LAK run on ordered InP₀.₅As₀.₂₅Sb₀.₂₅ (R3m), +1.6% equibiaxial strain in (0001) finished: volume = 30.8 Å³ per atom
DFT (PBEsol) run on In2GaN3 (Pm), +2.4% uniaxial strain along [010] finished: volume = 14.2 Å³ per atom
GFN1-xTB (tight binding) run on tungsten(VI) sulfide (P4/nmm) (remark: doubtful: it relaxed to a cell whose proportions differ from the given one's by over 8%) finished: volume = 26.8 Å³ per atom
DFT (PBE) run on InBAs₂ (P-4m2) finished: volume = 20.9 Å³ per atom
DFT-LDA run on GeHf2C2Sn (P3m1) finished: volume = 17.7 Å³ per atom
DFT (r2SCAN) run on B1 cadmium monoxide, under 16 GPa finished: volume = 12.1 Å³ per atom [experiment: CdO (Fm-3m) at ambient pressure: volume 12.95 Å³/atom (diffraction)]
DFT (PBEsol) run on NaBaTiBiO6 (F-43m), -1% uniaxial strain along [001] finished: volume = 13.3 Å³ per atom
DFT (r2SCAN) run on rock-salt caesium fluoride, +3% equibiaxial strain in (001) finished: volume = 28.4 Å³ per atom [experiment: unstrained CsF (Fm-3m): volume 27.11 Å³/atom (diffraction)]
DFT (PBE) run on hafnium monophosphide (P6₃/mmc) finished: volume = 18.4 Å³ per atom
DFT (PBE) run on AlGa₂ScSe₆ (R3) finished: volume = 22.8 Å³ per atom
rev-vdW-DF2 run on Pb₂Li₇ (Cmmm) finished: volume = 19.4 Å³ per atom [experiment: Pb2Li7 (P-3m1): volume 18.66 Å³/atom (diffraction)]
PBE+D3(BJ) run on Bi₃Te₂Se (P3m1), -0.8% equibiaxial strain in (0001) finished: volume = 31.8 Å³ per atom
DFT (r2SCAN) run on InAl3P2As2 (Pmm2), at 0.5 GPa finished: volume = 22.7 Å³ per atom
DFT (PBEsol) run on ordered In₀.₇₅Ga₀.₂₅P₀.₂₅As₀.₇₅ (Pmm2) finished: volume = 26.1 Å³ per atom
MACE-MPA-0 (machine-learned potential) run on TiCrCN (Cm), +1.2% equibiaxial strain in (001) finished: volume = 8.9 Å³ per atom
MACE-MPA-0 (machine-learned potential) run on Mn2HfSnO6 (R3) finished: volume = 12.6 Å³ per atom
non-SCC DFTB (tight binding) run on 2H-carborundum finished: volume = 10.6 Å³ per atom [experiment: volume 10.34 Å³/atom (diffraction)]
PET-OMat-S (machine-learned potential) run on NbTaCN (P-6) finished: volume = 12.0 Å³ per atom
DFT-LDA run on titanium nickelide (P4/nmm), +1% equibiaxial strain in (001) finished: volume = 12.8 Å³ per atom [experiment: unstrained TiNi (P21/m): volume 13.64 Å³/atom (diffraction)]
rigid-ion Morse (force field) run on rutile germanium(IV) oxide, [100] axis strained uniaxially by -1.6% finished: volume = 9.3 Å³ per atom [experiment: unstrained GeO2 (P42/mnm): volume 9.26 Å³/atom (diffraction)]
PBE+D3(BJ) run on MoTiSe₄ (P-6m2) finished: volume = 20.3 Å³ per atom
MACE-MPA-0+D3(BJ) (machine-learned potential) run on magnesium germanium nitride (R-3m), +1% equibiaxial strain in (0001) finished: volume = 9.8 Å³ per atom
DFT (PBEsol) run on SnTiS₄ (Imma) finished: volume = 21.2 Å³ per atom
PET-MAD-S 1.6 (machine-learned potential) run on Zr₃Hf₃CN₅ (Cm), [100] axis strained uniaxially by +2% finished: volume = 12.1 Å³ per atom